DFT results

r²SCAN+rVV10 run on rhombohedral LaCoBe2 [R-3m] finished: net moment = 0.0 μB per atom
HSE06 run on RbAuTe [Pmma] finished: calculated least direct gap = 1.60 eV
r2SCAN run on hexagonal CsB2C4 [P-6m2] finished: density = 2.58 g/cm³, cohesive energy = 4.89 eV/atom, states at Fermi level = 0.318 per eV per atom
r2SCAN run on hexagonal LiMnB4 [P6/mmm] (remark: the magnetic order is undecided) finished: largest atomic moment = 2.67 μB, magnetisation = 0.00 T, size of the spin polarisation at Fermi level = 0.0 %, lead of parallel spins over the best other order = -1 meV per magnetic atom
r2SCAN run on CaMgGeO4 [Pnma] finished: electronic permittivity = 2.98
r2SCAN run on RhPtSn [Pnma] finished: net moment = 0.0 μB per atom
HSE06 run on rhombohedral LuCuS2 [R3m] finished: calculated band gap = 2.0 eV
r²SCAN+rVV10 run on monoclinic NbOF3 [Cm] finished: density = 4.30 g/cm³, energy above competing phases = 66 meV/atom
PBEsol, harmonic run on tetragonal PdAu4 [I4/m], element: Au finished: root-mean-square displacement of Au along one axis at 298 K by PBEsol = 0.083 Å
r2SCAN run on tetragonal Ba2Sr2Sb2O [I4/mmm] finished: calculated least direct gap = 0.88 eV
r2SCAN run on monoclinic KTaMoO6 [Pm] finished: volume = 13 Å³ per atom
r2SCAN run on SrCuH [Cmcm] finished: energy of formation = -0.2 eV per atom
PBEsol run on tetragonal Sc2CoIn [P4/mmm] finished: energy of formation = -0.4 eV per atom
r²SCAN+rVV10 run on Mg2CdAs2 [P3m1] finished: mean mass of the heavier carrier = 0.42 mₑ
r²SCAN with independent particles and r²SCAN's gap run on orthorhombic KNaPdTe2 [Cmc2_1], gap: own, wavelength: 2000, thickness: 500 finished: electronic permittivity by independent particles = 8.66
DD-r²SCANH with spin-orbit coupling run on cubic BaI2 [Fm-3m] finished: calculated band gap = 5.5 eV
r2SCAN run on rhombohedral Li8Tc [R-3] finished: energy of formation = 0.3 eV per atom
r²SCAN+D4 run on alpha-TeI finished: volume = 40 Å³ per atom [expt.: volume 38.41 Å³/atom (diffraction)]
r²SCAN+rVV10 run on monoclinic NaLiGa2Te4 [C2/c] finished: density = 4.71 g/cm³, energy above competing phases = 70 meV/atom, cohesive energy = 3.00 eV/atom
the learned potential PET-MAD, at its own relaxed structure and not DFT's run on tetragonal ZrAsTe [P4/nmm] finished: volume in a learned potential, at its own relaxed structure = 24.28 Å³ per atom, formation energy in a learned potential, at its own relaxed structures = -0.988 eV per atom, energy above rivals in a learned potential, at its own relaxed structures = 43 meV per atom
PBEsol run on monoclinic SrMgZn4P4 [C2/m] finished: density = 4.45 g/cm³
r2SCAN run on cubic PaZrTc2 [Fm-3m] finished: energy of formation = -0.3 eV per atom
r²SCAN+rVV10 run on monoclinic ScAlSe3 [C2/m] finished: static permittivity = 11
r2SCAN run on CsLi2TlI4 [P-4m2] finished: net moment = 0.0 μB per atom